B1 indium nitride, keeping the HfN lattice by r²SCAN -> calculated lowest direct band-gap energy E_dir 2.300 eV; vs measured: unstrained InN (P63mc): band gap 0.7 eV (approximate)
α-hafnium, under uniaxial strain of +1% in the [11-20] direction by r²SCAN -> density of states within about 0.2 eV of the Fermi energy 0.659 states/eV per atom, Fermi-surface average of v_F 4.667 10⁵ m/s, strain energy 0.971 meV/atom, uniaxial stress (tension positive) 1.443 GPa
Sn2ZrTiO6 (No. 25) by MACE-MPA-0 (machine-learned potential) (remark: doubtful: it relaxed to a cell whose proportions differ from the given one's by over 8%) -> formation enthalpy -2.49 eV per atom
CdCoF4 (Cmmm) by PBEsol+U -> highest spin magnetic moment among all atomic sites 2.718 μB
MoReSe4 (P-3m1) by PBE+D3(BJ) -> density of states within about 0.4 eV of the Fermi energy 0.465 states/eV per atom
BaHg2CTe (No. 156) by vdW-DF-C09 -> formation enthalpy 0.08 eV per atom
Pd2TeSe3 (No. 4), under biaxial strain of +2.4% in the (010) plane by MACE-MPA-0 (machine-learned potential) -> strain energy 5.729 meV/atom, mean in-plane stress (negative in compression) 1.717 GPa
KLaTi2O6 (No. 123) by GGA-PBEsol (remark: doubtful) -> orientationally averaged effective hole mass (harmonic average) 1.185 m_e
Zr2TiO6 (No. 164) by rigid-ion Morse (force field) -> mean atomic volume 10.7 A^3/atom
hexagonal vanadium diboride by GGA-PBE -> mean atomic volume 7.8 A^3/atom; vs measured: volume 7.82 Å³/atom (diffraction)
TlVF4 (No. 15) by r²SCAN -> highest spin magnetic moment among all atomic sites 1.870 μB
cubic strontium titanate, -4.5% axial strain along [111] at fixed cross-section by HSE -> calculated VBM–CBM gap 3.24 eV; vs measured: unstrained SrTiO3 (Pm-3m): band gap 3.2 eV (bulk)
Zr2Nb3CN4 (No. 71), under biaxial strain of -3% in the (001) plane by GGA-PBE -> mean atomic volume 11.1 A^3/atom
Cu2NF (No. 115) by GGA-PBE -> lowest optical-branch frequency at the BZ center (negative for an imaginary mode) 43.58 1/cm
TaNbSi2 (R-3m) by GGA-PBEsol -> mean atomic volume 16.6 A^3/atom
GeNbAsO6 (P312) by SCAN (remark: doubtful) -> electron effective mass 0.75 m_e
ilmenite-type lithium niobate by SevenNet-l3i5 (machine-learned potential) -> mean atomic volume 11.7 A^3/atom; vs measured: volume 11.26 Å³/atom (diffraction)
Zr3SSe5 (No. 156) by GW (G₀W₀@PBE) -> calculated lowest direct band-gap energy E_dir 1.711 eV
IrCo7 (P-6m2) by PET-OMat-S (machine-learned potential) -> incompressibility 183 GPa
Cd2HgS2Se (No. 156), 0.5 GPa by SevenNet-0+D3(BJ) (machine-learned potential) -> mean atomic volume 26.4 A^3/atom
In6PAs3Sb2 (No. 156), under biaxial strain of +2.4% in the (0001) plane by r²SCAN -> density of states within about 0.4 eV of the Fermi energy 0.446 states/eV per atom, strain energy 8.001 meV/atom, mean in-plane stress (negative in compression) 2.075 GPa
NbSn3Se8 (Cmmm), at 1 GPa by GGA-PBEsol -> calculated VBM–CBM gap 0.00 eV
GaAlN2 (No. 187) by r²SCAN -> calculated VBM–CBM gap 2.39 eV
WReS4, two-dimensional crystal, isotropic in-plane strain of +1% by GGA-PBE -> density of states within about 0.2 eV of the Fermi energy 0.557 states/eV per atom, strain energy 1.698 meV/atom, average in-plane stress σ_2D (+ tensile, − compressive) 0.906 N/m